Calculated properties

Q: What does MACE-MPA-0 (machine-learned potential) give for alpha-Sn (Fd-3m)?
A: The volume per atom is 36 Å³/atom.
As measured, Sn (Fd-3m) has a volume of 34.19 Å³/atom (diffraction).

Q: What does LDA give for GaIn2P3 (P3m1) (+1.5% [0001] uniaxial strain)?
A: The calculated band gap Eg is 0.5 eV.